DFT results

Crystal & Space group & System & experiment & Method & Remark & Result \\
\hline
InSn2 & I4/mmm & - & - & hybrid DFT (HSE06) & doubtful: it includes the strain energy of another functional's geometry & heat of formation 0.12 eV/atom \\
Sr$_5$Bi$_3$O & #69 & - & - & HISS & doubtful: the average over energy may be far from the value at the Fermi level itself, and can even change the other way & mean density of states in a window of roughly ±0.4 eV centred on E$_F$ 0.244 states/eV per atom \\
Hf6AlAs2 & P-62m & - & - & DFT-PBEsol & - & bulk modulus B$_0$ 137 GPa \\
(100) Pt$_2$ZnGa$_2$ surface & #127 & 13.9 Å thick film & - & HISS & - & theoretical bandgap 0.00 eV \\
Cs2AsBr5 & I4mm & neutral Br vacancy (site 2 of 2), 32-atom cell, from the pure elements & - & mBEEF & doubtful: it includes the strain energy of another functional's geometry & formation enthalpy 1.56 eV \\
Fr$_2$PtTe$_2$ & #71 & neutral francium self-interstitial, 35-site supercell & - & hybrid DFT (HSE06) & - & theoretical largest energy gap near the Fermi level 1.691 eV; theoretical energy gap between occupied and unoccupied states 0.000 eV \\
WMoCr & - & (100) film, about 9 Å thick (on the ordered crystal's own axes), with V for the outermost Cr & - & DFT (r2SCAN) & - & mean density of states in a window of roughly ±0.2 eV centred on E$_F$ 0.932 states/eV per atom \\
Al2Cu & P21/m & (010) surface, 9.7 Å film & - & DFT-PBEsol & doubtful & mean density of states in a window of roughly ±0.2 eV centred on E$_F$ 0.302 states/eV per atom \\
MgMnF$_4$ & #15 & - & - & DFT (r2SCAN) & - & CBM effective mass 0.52 mₑ \\
Sc$_2$IrO$_6$ & #136 & neutral scandium-on-iridium antisite, 36-atom simulation cell, with respect to the elemental phases & - & DFT (r2SCAN) & - & formation enthalpy -4.76 eV \\
(010) TaNbN surface & #11 & 9.3 Å thick film & - & DFT-PBEsol & - & surface energy per unit area 2.99 J m⁻² \\
(110) HfZrGe$_2$ surface & #26 & 9.4 Å thick film & - & TM & doubtful: it includes the strain energy of another functional's geometry & surface energy per unit area 2.12 J m⁻² \\
Nb$_{11}$ReAl$_4$ & #71 & pair in the close arrangement & - & hybrid DFT (HSE06) & doubtful: it includes the strain energy of another functional's geometry & pairwise interaction energy ΔE$_{int}$ (positive = repulsive) 0.015 eV \\
U2Co2Sn & P4/mbm & (100) surface, 7.2 Å film & - & optPBE-vdW & - & work function 3.35 eV \\
Na$_2$SrSnCl$_6$ & #146 & zinc at the sodium position (site 1 of 2), 1 of 8 replaced & - & DFT-PBEsol & - & total magnetization of the cell 1 μ_B; largest single-site spin moment (m$_{max}$) 0.477 μ_B \\
cubic boron monoarsenide & #216 & - & volume 13.63 Å³/atom (diffraction) & hybrid DFT (HSE06) & - & mean atomic volume 13.6 Å^3/atom \\